Simulation summary

| formula | symmetry | system | expt. | functional | remark | result |
|---|---|---|---|---|---|---|
| rhombohedral MgSnH$_{6}$ | No. 148 | - | - | SevenNet-0 (machine-learned potential) | - | lowest zone-center optical phonon frequency (negative if imaginary) 168.7 1/cm |
| monoclinic Be$_{2}$HgSe$_{3}$ | No. 9 | - | - | WC | - | calculated minimum direct band gap 1.546 eV |
| monoclinic Y$_{8}$ON | No. 5 | - | - | AM05 | - | near-Fermi-level density of states (DOS, window half-width ≈ 0.2 eV) 1.332 states/eV per atom |
| Ni3Al5 | C2/m | -3% biaxial strain in the (001) plane | - | PBEsol | - | volume per atom 12.7 A^3/atom |
| tetragonal KSrBi | No. 129 | - | - | TASK | - | median optical transition energy 4.795 eV |
| tetragonal dizirconium silicide | No. 129 | - | Zr2Si (I4/mcm): formation enthalpy = -210 kJ/mol (298 K) | HSE06 | doubtful: it includes the strain energy of another functional's geometry | enthalpy of formation -0.73 eV atom⁻¹ |
| monoclinic NaAlAs | No. 12 | - | - | HSE06 | - | calculated minimum direct band gap 1.719 eV |
| Sn2PtS6 | - | sheet | - | MACE-MPA-0 (machine-learned potential) | - | enthalpy of formation -0.37 eV atom⁻¹ |
| cubic Be$_{5}$Fe | No. 216 | - | - | r2SCAN | - | total magnetic moment per atom 0.30 Bohr magnetons per atom |
| orthorhombic IrPdSi$_{2}$ | No. 26 | - | - | LAK | doubtful: the average over energy may be far from the value at the Fermi level itself, and can even change the other way | near-Fermi-level density of states (DOS, window half-width ≈ 0.2 eV) 0.222 states/eV per atom |
| hexagonal Y$_{3}$PdIn$_{5}$ | No. 189 | - | - | PBEsol | - | compression modulus 79 GPa |
| ZrTe | P63/mmc | on the lattice of TiTe | - | OFR2 | - | near-Fermi-level density of states (DOS, window half-width ≈ 0.2 eV) 0.444 states/eV per atom; mean Fermi velocity ⟨v$_{F}$⟩ 3.328 10⁵ m/s |
| hexagonal BaAl$_{2}$In$_{2}$O$_{7}$ | No. 176 | 4.5 GPa | - | MACE-MPA-0 (machine-learned potential) | - | compression modulus 142 GPa |
| cubic LuCo | No. 221 | - | - | PBEsol | - | enthalpy of formation -0.22 eV atom⁻¹ |
| tetragonal Hf$_{2}$NiRh | No. 123 | - | - | PET-OMat-S (machine-learned potential) | without LO-TO splitting | top zone-centre optical mode 159 1/cm |
| orthorhombic ordered Mg$_{0.25}$Cd$_{0.75}$S$_{0.75}$Se$_{0.25}$ | No. 47 | (100) plane strained biaxially by -0.75% | - | optB88-vdW | - | volume per atom 20.8 A^3/atom |
| monoclinic CsTaAs$_{2}$O$_{8}$ | No. 12 | +1% (010) biaxial strain, out-of-plane dimension fixed | - | GLLB-SC | - | calculated minimum direct band gap 5.956 eV |
| IrAl2 | Fm-3m | +2% uniaxial strain along [111], other dimensions held | - | PBEsol | - | near-Fermi-level density of states (DOS, window half-width ≈ 0.2 eV) 0.428 states/eV per atom; mean Fermi velocity ⟨v$_{F}$⟩ 8.321 10⁵ m/s; energy relative to the unstrained structure 4.163 meV/atom; uniaxial stress (tension positive) 4.130 GPa |
| Ta3NbRu2 | Pm | - | - | HISS | - | near-Fermi-level density of states (DOS, window half-width ≈ 0.4 eV) 0.513 states/eV per atom |
| PdSn4 | Ccce | - | volume = 23.55 Å³/atom (diffraction) | r2SCAN | - | volume per atom 24.2 A^3/atom |
| tetragonal In$_{3}$PtAu$_{2}$ | No. 123 | - | - | LDA | doubtful: it includes the strain energy of another functional's geometry | enthalpy of formation -0.21 eV atom⁻¹ |
| Ti3RuZn2 | P4/mmm | +2% uniaxial strain along [001] | - | MACE-MPA-0 (machine-learned potential) | - | energy relative to the unstrained structure 1.922 meV/atom; uniaxial stress (tension positive) 1.959 GPa |
| rhombohedral Mg$_{2}$LaBiO$_{6}$ | No. 146 | - | - | MACE-MPA-0 (machine-learned potential) | without LO-TO splitting | top zone-centre optical mode 567 1/cm |
| triclinic C$_{12}$H$_{12}$N$_{2}$Te$_{2}$ | No. 2 | under uniaxial strain of -1.2% in the [001] direction | - | r²SCAN+D3(BJ) | doubtful | directional harmonic mean hole mass ⟨1/m$_{h}$*⟩⁻¹ 1.305 m_0 |